Calculated properties

K3NiO4 (Fmm2) | r2SCAN+U | formation energy -1.09 eV per atom
Zn2SiO4-III (Pnma) | r2SCAN+rVV10 | formation energy -2.27 eV per atom; vs observed: Zn2SiO4 (willemite, R-3): formation enthalpy = -1636.5 kJ/mol (298 K)
NaTaS2 (P6_3/mmc, hexagonal) | r2SCAN meta-GGA | formation energy -1.37 eV per atom
Sr2AlSiO6 (Fm-3m, cubic) | r2SCAN meta-GGA | formation energy -2.98 eV per atom
ScAl7P8 (P-4m2, tetragonal) | r2SCANh | formation energy -0.80 eV per atom
CaLa3Rh4O14 (Pmna) | r2SCAN meta-GGA | formation energy -2.12 eV per atom
Mg4InGa3Sb4Se4 (Pm, monoclinic) | r2SCAN+rVV10 | formation energy -0.73 eV per atom
TlMnAlO5 (Pbam, orthorhombic) | r2SCAN+U | formation energy -2.01 eV per atom
Co2AlGe2 (P-3m1) | r2SCAN+rVV10 | formation energy -0.22 eV per atom
NaLu6Bi2MgTe6 (P3m1, trigonal) | r2SCAN meta-GGA | formation energy -1.21 eV per atom
CdAlGe3Si3AsS (R3m, rhombohedral) | r2SCAN meta-GGA | formation energy -0.26 eV per atom
YThB5 (Pnma, orthorhombic) | r2SCAN meta-GGA | formation energy -0.62 eV per atom
GaGe (Cmcm) | r2SCAN meta-GGA | formation energy 0.21 eV per atom
YAg (Cmcm, orthorhombic) | r2SCAN meta-GGA | formation energy -0.30 eV per atom; vs observed: YAg (Pm-3m): formation enthalpy = -53.6 kJ/mol
KGaTe2 (I4/mcm, tetragonal) | r2SCAN meta-GGA | formation energy -0.85 eV per atom
BeGa2GeN4 (I-4) | r2SCAN+rVV10 | formation energy -0.75 eV per atom